Crystal	Space group	Case	Method	Remark	Mean atomic volume [Å3/atom]	experiment
rhombohedral Co4NiSi10	R-3m, rhombohedral	-	GGA-PBE	-	12.9	-
monoclinic Zn2Mn3O8	C2/m, monoclinic	-	WC	-	10.1	-
hexagonal MoReS2Te2	P-6m2, hexagonal	at p = 3 GPa	rev-vdW-DF2	-	20.8	-
B2 TiCu	-	-	GGA-PBEsol	-	14.1	TiCu (P4/mmm): volume = 14.08 Å³/atom (diffraction)
monoclinic Al6N3PAs2	Cm, monoclinic	uniaxially strained by -1.5% along [001]	GGA-PBEsol	-	15.2	-
rhombohedral ZrMoN2	R-3m, rhombohedral	-	PET-OMat-S (machine-learned potential)	-	11.0	-
monoclinic Y3In4N7	C2/m, monoclinic	-	r²SCAN	-	13.5	-
zinc-blende GaP	-	-	GGA-PBE	-	20.9	volume = 20.24 Å³/atom (diffraction)
rhombohedral AlCu	R-3m, rhombohedral	-	EAM (force field)	doubtful: it relaxed to a cell whose proportions differ from the given one's by over 8%	14.4	AlCu (C2/m): volume = 14.03 Å³/atom (diffraction)
Sn4PbGe3	Pm	-	GFN1-xTB (tight binding)	-	30.4	-
tetragonal BaSr2Sn3O9	P4/mmm, tetragonal	(001) plane strained biaxially by -1.5%	rigid-ion Morse (force field)	-	13.4	-
GaAl3S4	I-42m	at 2.5 GPa	MACE-MPA-0 (machine-learned potential)	-	20.3	-
Co2NiSi6	P-3m1	+1.2% biaxial strain in the (11-20) plane	GFN1-xTB (tight binding)	-	14.1	-
SnSe2O6	Pa-3	-	r²SCAN	-	15.5	-
tetragonal Tc2Al	I4/mmm, tetragonal	uniaxially strained by -2.25% along [001]	PET-OMAD-S (machine-learned potential)	-	13.7	-
demicheleite-(Cl) (BiSCl)	-	(001) plane strained biaxially by +3%	PBE+D3(BJ)	-	25.7	unstrained BiSCl (Pnma): volume = 25.79 Å³/atom (diffraction)